Computed values

Calculations on H8PNF2 in F-43m with DFT (LDA) yield an atomic volume of 7 Å³ per atom. With DFT (LDA), we obtain for IrNb$_{2}$Pt$_{5}$ in I4/mmm a theoretical VBM–CBM gap of 0.0 eV. With r2SCAN+rVV10, we obtain for Ca2Ge4AsP3 in Pm an atomic volume of 21 Å³ per atom. Calculations on Ba$_{2}$O$_{6}$PbZr in I4/m with DFT-PBEsol yield a theoretical density of 7.401 g/cm³, an average nearest-neighbor distance ⟨d$_{NN}$⟩ of 2.229 angstrom, an a-axis length of 5.943 angstrom, a c-axis length of 8.500 angstrom and a mean distance between the lead site and the 6 closest atoms of 2.168 angstrom. With v2-sregTM, we obtain for NaCl-type gallium telluride ([001], [110] shear strain component = +2.25%) a density of states N(E) averaged over approximately E$_{F}$ ± 0.2 eV of 0.420 states/eV per atom and a mean magnitude of the group velocity on the Fermi surface of 10.74 10⁵ m/s. Calculations on Cd$_{5}$MgS$_{6}$ in R3 with DFT-PBEsol yield a theoretical smallest direct gap of 1.420 eV. Calculations on HgMg$_{3}$Te$_{4}$ in P$\bar{4}$3m with PET-OMAD-S (machine-learned potential) yield an enthalpy of mixing ΔH$_{mix}$ from the F$\bar{4}$3m end members HgTe and MgTe of 10.47 meV per atom. With DFT-PBEsol, we obtain for B33 HfNi in Cmcm an enthalpy of formation of -0.5 eV atom⁻¹. As measured, it has a formation enthalpy of -96.6 kJ/mol (298 K, direct synthesis calorimetry). With PBE0, we obtain for SSeZn$_{2}$ in P3m1 (under uniaxial strain of +0.75% in the [0001] direction) a theoretical smallest direct gap of 3.278 eV. Calculations on AlCo$_{2}$Ge$_{2}$ in P$\bar{3}$m1 with hybrid DFT (HSE06) yield a theoretical VBM–CBM gap of 0.0 eV. With SCAN+rVV10, we obtain for NiGe (nickel germanide) in P4/nmm (under biaxial strain of -3% in the (110) plane) an atomic volume of 12 Å³ per atom. In experiments on unstrained NiGe (Pnma), the volume is 13.40 Å³/atom (diffraction). With r2SCAN+D3(BJ), we obtain for As$_{2}$GeSnTe$_{4}$Ti$_{4}$ in I$\bar{4}$2m (at p = 4.5 GPa) a lowest zone-centre optic mode frequency (negative when imaginary) of 73.82 cm⁻¹. With DFT-PBEsol, we obtain for ordered Ba0.5Ca0.5ZrO3 in Imm2 a lowest zone-centre optic mode frequency (negative when imaginary) of -68.39 cm⁻¹, a relative permittivity ε$_{r}$ (electronic contribution, averaged over directions) of 4.827 and an orientationally averaged refractive index in the long-wavelength limit of 2.197. Calculations on cubic perovskite strontium ferrate(IV) (+4.5% uniaxial deformation along [001], cell otherwise fixed) with hybrid DFT (HSE06) yield a density of states N(E) averaged over approximately E$_{F}$ ± 0.2 eV of 0.083 states/eV per atom, a DOS spin polarization near E$_{F}$ of 99.98 %, a maximum atom-resolved spin moment of 3.678 μ_B, an energy relative to the unstrained structure of 17.40 meV per atom and a uniaxial normal stress (compression negative) of 10.13 GPa. Experimentally, unstrained SrFeO3 (cubic perovskite, Pm-3m) has an ordered moment of 2.7 μB (for Fe, 77 K, stoichiometric, helical order). Calculations on In$_{2}$O$_{3}$ (indium oxide) in R$\bar{3}$ ([11$\bar{2}$0], [1$\bar{1}$00] shear strain component = +2.25%) with r2SCAN+D4 yield a relative permittivity ε$_{r}$ (electronic contribution, averaged over directions) of 4.254 and an orientationally averaged refractive index in the long-wavelength limit of 2.063. When unstrained In2O3 (Ia-3) is measured, the electronic permittivity is 3.95 and the refractive index is 2.093 (at 589.3 nm, minimum-deviation prism). Calculations on HfGeO4 in I41/amd with DFT (LDA) (remark: without LO-TO splitting) yield a highest-frequency Γ mode without LO–TO splitting of 936 cm⁻¹.